Task: estimate the LDA+U result for SnTiO4 (No. 149) (remark: doubtful: it relaxed to a cell whose proportions differ from the given one's by over 8%).
Answer: mean electron mass 1.51 electron masses

Task: estimate the PBE result for Pt substituting for Pd in L12 PdCu3 (Pm-3m) (1 in 8).
Answer: density of states within about 0.4 eV of the Fermi level 0.375 states/eV per atom

Task: estimate the PBE+D3(BJ) result for an ultrathin sheet of VSn4S10 (No. 12) (2-layer).
Answer: largest spin moment on one atom 0.910 μB

Q: What does PBEsol give for the (100) surface of SnSiO4 (P-421m) (6.8 Å film)?
A: The electron affinity is 5.43 eV.

Q: What does PBE+D3(BJ) give for GaAlIn2O6 (No. 8)?
A: The hole mass (harmonic mean over directions) is 2.919 m_e.

Task: estimate the LDA result for BaCuP (No. 194).
Answer: energy of formation -0.79 eV per atom

Experimentally, Al2O3 (phase not stated) has a band gap of 8.8 eV.
Q: What does PBEsol give for Rh2O3(II)-type aluminum oxide?
A: The calculated band gap is 5.24 eV.

Task: estimate the r2SCAN result for the (11-20) surface of In3Al2P2As3 (No. 160) (8.3 Å slab).
Answer: surface energy 0.70 J/m²

Task: estimate the PBEsol result for the neutral O interstitial (O_i) in PtPdGe2 (No. 31) (32 atoms per supercell, pure elements as reference).
Answer: defect formation energy 0.46 eV

Q: What does PBEsol give for the (11-20) surface of TiP-type HfAs (9.4 Å slab)?
A: The mean distance to the nearest neighbour is 2.593 Å, the distance between the film's outermost nuclei is 8.013 Å and the shortest distance between two atoms is 2.531 Å.

Q: What does r2SCAN give for the (11-20) surface of Ta2AsP (P-6m2) (8.3 Å film)?
A: The surface energy is 2.36 J/m².

Q: What does PBE+D3 give for P substituting for C (site 3 of 5) in SnSi4C5 (P3m1) (1 in 15) (remark: doubtful: it includes the strain energy of another functional's geometry)?
A: The substitution energy is 1.47 eV.

When the (001) surface of TaC (Fm-3m) is measured, the work function is 4.3 eV ((001) face, experiment quoted from Aizawa).
Task: estimate the MS2 result for the (001) surface of rock salt tantalum monocarbide (No. 225) (11.2 Å slab).
Answer: work function 3.61 eV

Q: What does MACE-MPA-0 (machine-learned potential) give for Cu2MnNiAs2 (No. 11)?
A: The shear modulus (Hill average) is 20.50 GPa, the Young's modulus (Hill average) is 56.01 GPa and the Poisson's ratio (Hill average) is 0.366.

Task: estimate the r2SCAN result for IrCo2 (No. 71) (biaxially strained by +4.5% in the (010) plane).
Answer: density of states within about 0.4 eV of the Fermi level 1.155 states/eV per atom and largest spin moment on one atom 1.991 μB

Q: What does PBEsol give for a (0001)-oriented film of nickel (ca. 12 Å thick)?
A: The work function is 5.23 eV.